- AsPS3 [C2/m]: PBE+D3(BJ) formation energy -0.16 eV atom⁻¹
- InHf [Pm3̄m]: r2SCAN calculated band gap Eg 0.00 eV
- AlGa₅P₆ [P3m1], -1% [11̄00] uniaxial strain: GFN1-xTB (tight binding) atomic volume 22.2 Å³/atom
- Co2CuAl2 [P3m1]: PBE (remark: doubtful) average DOS within approximately ±0.2 eV of the Fermi level 0.759 states/eV per atom
- ordered Ta₁.₅Nb₀.₅O₅ [Pm], +4.5% (100) biaxial strain: PBE calculated band gap Eg 1.47 eV
- NbAlPb₂O₆ [P4/mmm], +2.4% (110) biaxial strain: PBE0@PBE calculated minimum direct band gap 3.195 eV
- rutile NbO₂: MACE-MPA-0 (machine-learned potential) atomic volume 12.2 Å³/atom; vs experiment: NbO2 (I41/a): volume = 11.59 Å³/atom (diffraction)
- Sn₂Cu₃Ag₃ [Pm], +3% [100] uniaxial strain: PBE strain-induced change in total energy 1.810 meV atom⁻¹, tension-positive uniaxial stress 0.994 GPa